Simulation summary

## Ti2GaC in R3m, -2% uniaxial strain parallel to [1-100]
DFT-r2SCAN results
V/N: 13.5 Å³ per atom

## PdCrTe4 in P2/m
DFT-HSE06 results
calculated band-gap energy: 0.00 eV

## Hf4CoNi3Ge4 in I-42m, (001)-plane biaxial strain: +2%
DFT-HSE06 results
calculated band-gap energy: 0.00 eV

## SnSi7C2 in Cm, +1.6% biaxial strain in the (001) plane
MACE-MPA-0 (machine-learned potential) results
elastic strain energy: 3.520 meV/atom
direction-averaged in-plane stress σip (positive for tension): 2.015 GPa

## InGaP2 in P3m1
DFT-r2SCAN results
electron band mass: 0.18 mₑ
expt.: InGaP2 (alloy, F-43m): electron mass = 0.092 m_e (film, optically detected cyclotron resonance)

## rhombohedral CdSnO3, +1.2% uniaxial strain parallel to [1-100]
PET-MAD-S 1.6 (machine-learned potential) results
elastic strain energy: 1.033 meV/atom
tension-positive uniaxial stress: 2.113 GPa

## GaP in Pa-3, constrained to the GaAs lattice
PET-OMAD-S (machine-learned potential) results
B0: 41 GPa
expt.: unstrained GaP (F-43m): bulk modulus = 89.3 GPa

## Ba2SnGeO6 in P4/mmm, on the lattice of Ba2SnPbO6
DFT-r2SCAN results
D(E) averaged from about 0.2 eV below to about 0.2 eV above EF: 0.257 states/eV per atom

## Mg3SiO in Pm-3m
HSEsol results
calculated band-gap energy: 0.00 eV

## Pb4ZnSeTe4 in R3m
DFT-PBEsol results
V/N: 38.8 Å³ per atom

## Ni4Co2AuIn3 in Pm, (001)-plane biaxial strain: +1.5%
DFT (LDA) results
net spin moment: 0.35 μ_B/atom

## Nb4Ta3Mo2 in P-3m1, at 6 GPa
HSEsol+SOC results
V/N: 16.4 Å³ per atom

## Ru5InAl4 in P4/mmm
r²SCAN-L results
D(E) averaged from about 0.2 eV below to about 0.2 eV above EF: 0.884 states/eV per atom

## RbBrCl2 in R-3m, (0001)-plane biaxial strain: +2%
DFT-HSE06 results
lattice parameter a: 6.299 Å
c: 11.62 Å
crystal density: 2.948 g/cc
mean nearest-neighbour distance: 2.643 Å
shortest center-to-vertex distance in the Br coordination polyhedron: 2.381 Å
longest Br–X distance (X = first-shell neighbor): 2.381 Å

## V2MoSe6 in P-6m2, -1% uniaxial strain along [11-20]
rev-vdW-DF2 results
net spin moment: 0.19 μ_B/atom

## Ti3HfNb2GeSi2 in Amm2
HSE03 results
D(E) averaged from about 0.2 eV below to about 0.2 eV above EF: 0.278 states/eV per atom

## BaHfS3 in R-3
TASK results
calculated band-gap energy: 3.63 eV

## Sr3Sc2O5Te in P4/mmm
AM05 results
V/N: 17.2 Å³ per atom

## La3Hg2Sn4 in C2/m
r²SCAN+rVV10 results
V/N: 29.1 Å³ per atom

## TiNbCo5Ni in Pmm2, constrained to the TiNbCo5Al lattice
DFT-PBEsol results
net spin moment: 0.41 μ_B/atom

## BaIrGa2 in Cmmm
SevenNet-0 (machine-learned potential) results
V/N: 24.0 Å³ per atom

## Li7Nb12N24 in P-1
DFT-HSE06 results
calculated band-gap energy: 0.00 eV

## ZnMgSe2 in Pmc21
DFT-PBEsol results
vt (polycrystal): 2.135 km s⁻¹
θD^el: 246.7 K

## Zr2Te in P63/mmc, on the lattice of Ti2Te
DFT-PBEsol results
B0: 196 GPa